formula & space group & case & functional & remark & result & experiment \\
\hline
O6Sc2SrZr & P-3m1 & - & DD-r²SCANH & - & theoretical band gap 5.80 eV & - \\
Nb2SbTi & P4_2/mmc & - & DFT-r2SCAN & - & density 8.122 g/cm³; mean distance to the nearest neighbour 2.683 Å; lattice constant a 5.256 Å; lattice constant c 5.261 Å; mean distance from the Sb site to its 12 nearest neighbours 2.939 Å & - \\
Cd2Pb2S3Se & C2 & - & DFT (LDA) & - & volume 22.6 Å³/atom & - \\
AlCdInTe4 & I-4 & - & DFT-PBEsol & - & elastic Debye temperature 168.6 K & - \\
Nb2Ni & I4/mcm & (100) in-plane biaxial strain of +2.4% & DFT-PBEsol & - & density of states within about 0.2 eV of the Fermi level 1.171 states/eV per atom; energy relative to the unstrained cell 14.06 meV/atom; mean in-plane stress, positive in tension 6.144 GPa & - \\
Al8HgPt3 & Pm-3m & - & DFT-r2SCAN & - & volume 17.9 Å³/atom & - \\
GeMn4Pr2Si3 & Amm2 & - & MS1 & doubtful & magnetic moment 1.21 μB/atom & - \\
indium sulphide & C2/m & - & HSE06+D3(BJ) & - & lowest optical phonon at the zone centre (negative if imaginary) -53.26 cm⁻¹ & - \\
Zn2CdHgS3Se & Pm & +1.2% biaxial strain in the (001) plane & DFT-PBEsol & - & lowest optical phonon at the zone centre (negative if imaginary) 28.33 cm⁻¹ & - \\
Ag2Se2Sr & P-3m1 & - & N12-SX & - & theoretical smallest direct gap 1.422 eV & - \\
radium oxide & P6_3/mmc & - & DFT-r2SCAN & - & lattice constant a 3.921 Å; lattice constant c 6.810 Å; density 8.865 g/cm³; mean distance to the nearest neighbour 2.833 Å; mean distance from O to its 6 nearest neighbours 2.833 Å & - \\
AlSbTeZn & R3m & +2% [1-100] uniaxial strain & PET-OMat-S (machine-learned potential) & - & energy relative to the unstrained cell 2.500 meV/atom; uniaxial stress, positive in tension 1.317 GPa & - \\
NbPd4Pt & P2/m & - & DFT (LDA) & - & density of states within about 0.4 eV of the Fermi level 0.718 states/eV per atom & - \\
Co6Sc3TiZr2 & Cmmm & - & DFT-r2SCAN & doubtful & magnetic moment 0.29 μB/atom & - \\
HfO2 & P42/nmc & - & LC-ωPBE & - & volume 10.8 Å³/atom & HfO2 (P21/c): volume 11.53 Å³/atom (diffraction) \\
AsSeF & P21/m & - & r²SCAN+D3(BJ) & - & hole mass (harmonic mean over directions) 0.582 m_e & - \\